First-principles data

compound, symmetry, system, measured, method, remark, result
La2NiRh3, R-3m, no spin, -, r2SCAN, -, density 9.91 g/cm³; cohesive energy 5.44 eV/atom; states at Fermi level 0.518 per eV per atom
Nb4TiHfO8N4, Pc, -, -, HSE06, -, energy of formation -2.4 eV per atom
NaSiC2, F-43m, -, -, r2SCAN, -, shear modulus 30 GPa; Young's modulus 79 GPa
Ag2V2Te3, P63/mmc, temperature: 300, -, r2SCAN, without scattering by spins, lattice thermal conductivity in its best direction at 300 K by the Boltzmann equation in r2SCAN 0.78 W/(m K); mean lattice thermal conductivity with one isotope of each element at 300 K by the Boltzmann equation in r2SCAN 0.74 W/(m K); lattice thermal conductivity along a at 300 K by the Boltzmann equation in r2SCAN 0.72 W/(m K); lattice thermal conductivity along b at 300 K by the Boltzmann equation in r2SCAN 0.72 W/(m K); lattice thermal conductivity along c at 300 K by the Boltzmann equation in r2SCAN 0.78 W/(m K)
zinc-blende ZnS, -, -, -, BSE on r2SCAN, -, linear dichroism of the S K edge 0.00 Mb; depth of the S K edge's first peak under the conduction band by the Bethe-Salpeter equation -1.1 eV
Ga2TlRbTe3, P2/m, -, -, r2SCAN+rVV10, -, volume 34 Å³ per atom
MnTa, Pm-3m, spin-orbit: if heavy, -, "the bands' velocities (r2SCAN, with PBEsol's spin-orbit correction)", -, "plasma energy in r2SCAN, with any correction for spin-orbit coupling 4.36 eV"
InSe, Cc, -, InSe (phase not stated): density 5560 kg/m³, r2SCAN, -, density 5.18 g/cm³; energy above competing phases 124 meV/atom; cohesive energy 3.02 eV/atom
Mg3N2, R-3c, -, "Mg3N2 (Ia-3): density 2.71 g/cm³ (specific gravity), cohesive energy 442.96 kcal/mol (enthalpy of atomisation at 298.15 K)", r2SCAN, -, density 2.80 g/cm³; energy above competing phases 56 meV/atom; cohesive energy 3.81 eV/atom
Ti3AlN, Cmcm, spin-orbit: if heavy, -, "phonons alone in r2SCAN, at 300 K", -, "phonon-limited resistivity at 300 K in r2SCAN, with any correction for spin-orbit coupling 30.16 μΩ cm; mean free path of electrons at 300 K in r2SCAN, with any correction for spin-orbit coupling 5.0 nm"
CaK4I6, R-3c, -, -, r2SCAN+rVV10, -, net moment 0.0 μB per atom
Se11S, P2, "temperature: 600, bands: hse06, carriers: holes, doping: 19", -, strained cells' stresses (r2SCAN+rVV10), -, "longitudinal modulus, as AMSET was given it 35 GPa"
NiGd3Sb3, Imm2, -, -, r2SCAN, -, bulk modulus 71 GPa
WO3, I23, -, WO3 (P21/c): band gap 2.7 eV, HSE06, -, calculated band gap 3.0 eV
SrLaGd2Cu2TaO10, P-1, -, -, r2SCAN+U, -, volume 13 Å³ per atom
AlAg2BSe4, I-4, -, -, r2SCAN, -, energy of formation -0.4 eV per atom
AgCu4Dy, F-43m, -, -, PBEsol, -, density 10.08 g/cm³; states at Fermi level 0.53 per eV per atom
DyScHfRu3, P4mm, -, -, PBEsol, -, bulk modulus 164 GPa
Hf7Cs2O15, C2/m, temperature: 300, -, Boltzmann equation in r2SCAN, -, "mean width of the phonons, as a share of their frequency, in r2SCAN at 300 K 1.8 %; share of the lattice thermal conductivity that is tunnelling between modes at 300 K by the Boltzmann equation in r2SCAN 12.05 %"
VAuCu2Se4, P-42c, (212) surface plane, -, r2SCAN, may be polar, surface energy 0.5 J/m²
Al4CoMg, Pmma, -, -, "phonons alone in PBEsol, at 300 K", -, mean free path of electrons at 300 K 13.3 nm
ThHfZr4Ge2O16, P2, -, -, r2SCAN, -, net moment 0.0 μB per atom
SnCs2GeTe4, C2, -, -, HSE06, -, calculated band gap 0.6 eV
TaLiO2, R3m, -, -, "HSE06 with spin-orbit coupling where it matters, averaged at 300 K, over all directions", -, mean hole mass in HSE06 0.68 mₑ
Cu3Pd3Ba4, R3m, spin-orbit: if heavy, -, "phonons alone in r2SCAN, at 300 K", -, "phonon-limited resistivity at 300 K 19.90 μΩ cm; mean free path of electrons at 300 K in r2SCAN, with any correction for spin-orbit coupling 12.8 nm"
Ta2Ti2PbCa2O12, P1, -, -, r2SCAN, -, energy of formation -3.1 eV per atom
AuSc2Li, F-43m, -, -, r2SCAN, -, net moment 0.0 μB per atom
delafossite CuInO2, R-3m, -, "highest zone-centre phonon 678 cm⁻¹ (3-layer polytype, powder, Raman)", r2SCAN+U, -, "strongest infrared line 377 cm⁻¹; strength of the strongest infrared line 1086 km/mol per formula unit; strength per volume of all the infrared lines 31.99 km/mol per Å³; share of the strongest infrared line in the strength of all 62 %; highest vibration at Γ, without the longitudinal shift 665 cm⁻¹"
ZnAg2SiO4, P2_1, -, -, "r2SCAN, without spin-orbit coupling, over all directions", -, mean electron mass 0.40 electron masses
Si7C9, P3m1, -, -, r2SCAN+rVV10, -, net moment 0.0 μB per atom
Ge2SiAs, R-3m, -, -, r2SCAN+D4, -, density 4.58 g/cm³; energy above competing phases 58 meV/atom
ScAsSe3, P6_3/m, -, -, r2SCAN+rVV10, -, density 4.34 g/cm³; energy above competing phases 32 meV/atom; cohesive energy 4.09 eV/atom